DFT results

With PBEsol, we obtain for smithsonite (ZnCO$_{3}$) an average volume per atom of 9.3 Å³ per atom. As measured, it has a volume of 9.39 Å³/atom (diffraction). Calculations on Pt3 Ta1 (P2$_{1}$/m, no. 11) with SCAN yield an average volume per atom of 15.2 Å³ per atom. Measurements on Pt3 Ta1 (P21/m) find a volume of 15.35 Å³/atom (diffraction). Calculations on Cl5 K1 Pb2 (P2$_{1}$/c, no. 14) with rev-vdW-DF2 (remark: it relaxed far from the starting structure) yield an average volume per atom of 27.3 Å³ per atom. Measurements on it find a volume of 27.44 Å³/atom (diffraction). Calculations on Cs2 Cu1 Nb1 Se4 (Fddd, no. 70) with B3LYP yield an average volume per atom of 37.9 Å³ per atom. Experimentally, it has a volume of 33.39 Å³/atom (293 K, diffraction). Calculations on pyrite-type NiSe2 (Pa-3) with r²SCAN-L yield an average volume per atom of 17.6 Å³ per atom. As measured, it has a volume of 17.65 Å³/atom (diffraction). Calculations on Ti2CS (P63/mmc) with revPBE+D3 yield an average volume per atom of 11.8 Å³ per atom. In experiments on it, the volume is 12.49 Å³/atom (diffraction). Calculations on Na3Li(SO4)2·6H2O (R3c) with MS2 yield an average volume per atom of 9.6 Å³ per atom. With r²SCAN+rVV10, we obtain for half-Heusler DyNiSb an average volume per atom of 20.7 Å³ per atom. Measurements on it find a volume of 20.92 Å³/atom (diffraction).